With PBEsol+DMFT at 600 K, we obtain for LiCoSeCl (P4/nmm) (double counting: following, kelvin: 600) a spectral weight on magnetic ions normalised to the total at the poorer edge of the DMFT energy gap, assigned 0 if there is no gap or a broad band sets it of 0.0 %.
Calculations on Li<sub>3</sub>OCl (Pm-3m) with HSE06 yield a calculated bandgap energy of 6.4 eV.
Calculations on BiCrO<sub>3</sub> (P1) with the learned potential PET-OMATPES, at its own relaxed structure and not DFT's yield a volume after relaxation with a machine learning potential of 13.21 Å^3/atom, a MLIP formation energy (MLIP-relaxed structures) of -1.730 eV per atom and a ML-potential decomposition energy (negative if stable, all structures relaxed with the same potential) of 160 meV per atom. Experiment gives BiCrO3 (C2/c) a volume of 11.77 Å³/atom (50 K, diffraction).
With HSE06, we obtain for Be<sub>2</sub>BO<sub>2</sub>(BO<sub>3</sub>) (Ima2) a calculated bandgap energy of 7.0 eV.
With r2SCAN, we obtain for SrHfF6 (Fm-3m) a crystal density of 3.66 g/cc, an energy above the lowest-energy combination of other phases of 51 meV per atom and an atomization energy per atom of 5.81 eV per atom.
With PBE, we obtain for Na3Pt (P63/mcm) a ΔE<sub>f</sub> of 0.0 eV per atom.
With r2SCAN, we obtain for Ba2PdO4 (I4/mmm) (remark: the magnetic order is undecided) a site magnetic moment (max.) of 0.09 μ_B, a magnetization of 0.02 T, a spin polarization ratio at the Fermi energy (absolute value) of 5 % and a magnetic energy difference ΔE = E<sub>other</sub> − E<sub>FM</sub> (lowest-energy other order) of 0.0 meV per magnetic atom.
With PBEsol, we obtain for Rb2NaInH6 (Fm-3m) a magnetization M of 0.0 μ_B/atom.
Calculations on Ba11Ta4V4O31 (R-3m) with r2SCAN yield a cell volume per atom of 15 Å^3/atom.
Calculations on TaP (P-6m2) with PBE yield a ΔE<sub>f</sub> of -1.0 eV per atom.
With r2SCAN, we obtain for RbTl(SO4)2 (R32) a crystal density of 4.45 g/cc, an energy above the lowest-energy combination of other phases of 13 meV per atom and an atomization energy per atom of 4.12 eV per atom.
Calculations on CaBi<sub>2</sub>S<sub>4</sub> (R-3m) with HSE06+D3 yield a ΔE<sub>f</sub> of -1.0 eV per atom.